DFT results

CuAu-ordered copper indium sulfide (biaxial ε∥ = -1.5%, (110) plane) was studied in HSE06, where its volume equals 21.3 Å³ per atom. Experiment gives unstrained CuInS2 (I-42d) a volume of 21.20 Å³/atom (diffraction). orthorhombic bismuth arsenate [No. 60] was studied in r2SCAN, where its density equals 7.322 g/cm³, its mean distance to the nearest neighbour equals 1.822 Å, its lattice constant a equals 4.906 Å, its lattice constant b equals 12.15 Å and its lattice constant c equals 5.295 Å. Experiment gives BiAsO4 (phase not stated) a density of 7.14 g/cm³. Sn2Cl3Br [Cmcm] was studied in r2SCAN+rVV10 (remark: without LO-TO splitting), where its highest zone-center phonon equals 258 cm⁻¹. Within r2SCAN, rhombohedral CdB [No. 166] is found to have a resistivity times mean free path, ρλ (in the basal plane) of 8.778 10⁻¹⁶ Ω m² and a resistivity times mean free path, ρλ (along c) of 10.18 10⁻¹⁶ Ω m². orthorhombic Ti3MoS2Se6 [No. 25] was studied in vdW-DF-cx (remark: doubtful: it includes the strain energy of another functional's geometry), where its formation energy equals -1.04 eV per atom. Within OFR2, tetragonal Nb2Fe [No. 140] is found to have a density of states within about 0.2 eV of the Fermi level of 1.042 states/eV per atom. Within HSE06, orthorhombic calcium peroxide [No. 63] is found to have a computed band gap of 4.51 eV. Within LDA, Cd3Hg2S5 [R3m] is found to have a volume of 24.6 Å³ per atom. Within LDA, rhombohedral BiGaF6 [No. 148] (biaxial ε∥ = -0.5%, (11-20) plane) is found to have an energy relative to the unstrained cell of 0.141 meV/atom and a mean in-plane stress, positive in tension of -0.330 GPa. orthorhombic VW2NbC4 [No. 65] was studied in PET-MAD-S 1.6 (machine-learned potential), where its bulk modulus equals 307 GPa. tetragonal TiNb2Sn [No. 131] was studied in PBEsol, where its density of states within about 0.2 eV of the Fermi level equals 1.573 states/eV per atom. tetragonal BaTiN2 [No. 129] was studied in GLLB-SC (remark: doubtful), where its electron effective mass equals 0.38 electron masses. tetragonal CsNaS [No. 129] was studied in DD-PBE0, where its computed band gap equals 4.19 eV. Within PET-MAD-S 1.6 (machine-learned potential), tetragonal MgAuZn2 [No. 139] is found to have a shear modulus (Hill average) of 22.71 GPa, a Young's modulus (Hill average) of 62.24 GPa, an elastic constant C11 of 113.8 GPa, an elastic constant C12 of 83.48 GPa, an elastic constant C13 of 64.89 GPa and an elastic constant C33 of 86.04 GPa. Within r2SCAN+SOC, rhombohedral BaPdZn2 [No. 166] (biaxial ε∥ = +2.4%, (0001) plane) is found to have a volume of 24.9 Å³ per atom. orthorhombic K2Li2TiSe4 [No. 21] was studied in r2SCAN+D3(BJ)+SOC, where its volume equals 26.1 Å³ per atom. Within HSE06, rhombohedral NaRhCl6 [No. 148] is found to have a lowest optical phonon at the zone centre (negative if imaginary) of 70.48 cm⁻¹. Within HSE06+D3, triclinic selenium monosulfide [No. 1] (+3% equibiaxial strain in (010), other strain components zero) is found to have a computed smallest direct gap of 2.665 eV, an energy relative to the unstrained cell of 8.933 meV/atom and a mean in-plane stress, positive in tension of 1.659 GPa. NbReS3Se [P3m1] was studied in rVV10 (remark: without LO-TO splitting), where its highest zone-center phonon equals 384 cm⁻¹. Within PBEsol, tetragonal BeCd2S3 [No. 119] (remark: without LO-TO splitting) is found to have a highest zone-center phonon of 520 cm⁻¹. Within HSE06+BSE, tetragonal NaMg2AlS4 [No. 121] (biaxial ε∥ = +2.4%, (100) plane) is found to have a refractive index at 589 nm with excitons of 2.247. Within LC-ωPBE, chalcopyrite copper aluminum diselenide (+2.25% uniaxial deformation along [110], cell otherwise fixed) (remark: without LO-TO splitting) is found to have a highest zone-center phonon of 384 cm⁻¹. trigonal Cd3Hg3S4Se2 [No. 156] was studied in HSE06, where its computed band gap equals 0.57 eV. Within PBEsol, triclinic ordered CdAl0.75Ga0.25AsO [No. 1] is found to have a lowest optical phonon at the zone centre (negative if imaginary) of 49.12 cm⁻¹. Within PBEsol, tetragonal Pd4Ni [No. 139] (uniaxial [110] strain of +2%) (remark: without LO-TO splitting) is found to have a highest zone-center phonon of 245 cm⁻¹. Within r2SCAN, Li2NaTaS4 [P-42m] (+1.5% biaxial strain in the (001) plane) is found to have a lattice constant a of 6.176 Å, a lattice constant c of 6.853 Å, a density of 2.199 g/cm³, a mean distance to the nearest neighbour of 2.415 Å, a shortest distance from Li to its first shell of neighbours of 2.544 Å and a longest distance from Li to its first shell of neighbours of 2.544 Å. Within MACE-MPA-0 (machine-learned potential), cubic Rh2ZnAl [No. 225] is found to have a lowest optical phonon at the zone centre (negative if imaginary) of 185.4 cm⁻¹. Within optB88-vdW, trigonal MoSiGe [No. 153] is found to have a volume of 14.7 Å³ per atom. Within r2SCAN, Rb2Ag2SeTe [P-6m2] is found to have a formation energy of -0.78 eV per atom. Within PBEsol, triclinic Cs2Ag2ZrS3Se [No. 1] is found to have a volume of 28.6 Å³ per atom. Bi4As2Se3O [Cm] was studied in LDA, where its computed smallest direct gap equals 0.271 eV. orthorhombic Rb5LiO6 [No. 44] was studied in PBEsol, where its elastic Debye temperature equals 188.8 K.